HSE06 gives B7As3Sb4 (R3) (-1.2% biaxial strain in the (0001) plane) a relative change in the (0001) interplanar spacing of 0.310 %. PBEsol predicts that Ba3ZrTi2O9 (Amm2) (-1% biaxial strain in the (001) plane) has a volume of 13.1 Å3/atom. WC predicts that Heusler MnCo2Si (Fm-3m) (+1.6% biaxial strain in the (001) plane) has a net magnetization of 1.25 μB/atom. In experiments on unstrained MnCo2Si (L2_1 full Heusler, Fm-3m), the saturation moment per atom is 1.268 μB (4 K, neutron diffraction). PBEsol gives Rh8Cu (I4/mmm) (at 8 GPa) a density of states N(E) averaged over approximately E_F ± 0.2 eV of 1.598 states/eV per atom. r²SCAN+D3(BJ) gives CuF2 (Cmce, #64) (remark: not the ground state) a volume of 11.2 Å3/atom. Experiment gives CuF2 (P21/c) a volume of 11.45 Å³/atom (diffraction). r2SCAN predicts that CMoNTa (P3m1, #156) (P3m1 order with 6% unlike pairs) has a density of states N(E) averaged over approximately E_F ± 0.4 eV of 0.357 states/eV per atom and a total energy with respect to the P3m1 configuration with 12% unlike-atom pairs of 11.93 meV per atom. WC gives NiHf (R-3m) a density of states N(E) averaged over approximately E_F ± 0.2 eV of 0.667 states/eV per atom and a mean magnitude of the group velocity on the Fermi surface of 4.582 10⁵ m/s. M06-SX predicts that I5P (P4/nmm, #129) (at 4 GPa) has a calculated E_g of 0.00 eV. r2SCAN predicts that La2Mn4Sn4Y (Immm, #71) (at 6 GPa) (remark: not the ground state) has a volume of 22.3 Å3/atom. HSE06 predicts that CsF2I (R-3m, #166) (remark: doubtful) has a directionally averaged hole effective mass (harmonic mean) of 2.074 m₀. HISS predicts that Co3Ge3PdSi (Cm, #8) (-2.4% biaxial strain in the (100) plane) has a calculated E_g of 0.00 eV. HSE06 predicts that MgNi2Te3 (P6322, #182) (+1.6% biaxial strain in the (0001) plane, other dimensions held) has a density of states N(E) averaged over approximately E_F ± 0.4 eV of 0.433 states/eV per atom, a strain energy per atom of 5.897 meV per atom and a half-trace of the in-plane stress tensor (compression negative) of 2.726 GPa. HSE06 predicts that Ca2GaPt2Sn3 (Cm, #8) (at 1.5 GPa) has a density of states N(E) averaged over approximately E_F ± 0.2 eV of 0.274 states/eV per atom. PBEsol predicts that Ti2CuAl3 (P63/mmc) (+1.2% shear strain between [11-20] and [0001]) has a calculated E_g of 0.00 eV. HSE06 gives BeCdO2 (I-42d, #122) an E_f of -1.88 eV atom⁻¹. optB88-vdW predicts that CrMo2N4Ti (P-3m1, #164) has a calculated E_g of 0.00 eV. vdW-DF predicts that IrRu (P-3m1, #164) (-3% biaxial strain in the (0001) plane, other dimensions held) has a calculated E_g of 0.00 eV. r2SCAN predicts that MgIrF6 (R-3) has a second-order elastic constant C44 of 48.03 GPa, a largest on-site spin moment of 0.601 Bohr magnetons, an isotropic Poisson ratio (VRH) of 0.158, a polycrystalline longitudinal sound velocity of 3.571 km s⁻¹, a speed of sound (shear waves, polycrystal) of 2.276 km s⁻¹ and a Θ_D (elastic) of 321.3 K. PBEsol gives Co2Si (Fm-3m, #225) a bulk modulus of 205 GPa. HSE06+D3 predicts that SeTe2 (R3m, #160) (+2.4% biaxial strain in the (0001) plane, other dimensions held) has a mean nearest-neighbour (NN) spacing of 2.887 Å, a shortest center-to-vertex distance in the Te coordination polyhedron of 2.832 Å and a longest Te bond length in the first coordination shell of 2.996 Å. rVV10 predicts that AsSc4Se4 (C2/m, #12) has a density of states N(E) averaged over approximately E_F ± 0.2 eV of 0.290 states/eV per atom. HSE06 predicts that TiPdNiGa (F-43m) has a calculated E_g of 0.00 eV. EAM (force field) gives Co9Ta2W (R3m, #160) (+1.5% biaxial strain in the (10-10) plane, other dimensions held) a strain energy per atom of 7.375 meV per atom and a half-trace of the in-plane stress tensor (compression negative) of 6.203 GPa. LDA predicts that AgNb2Pd3 (P4mm, #99) (remark: doubtful: it includes the strain energy of another functional's geometry) has an E_f of -0.22 eV atom⁻¹.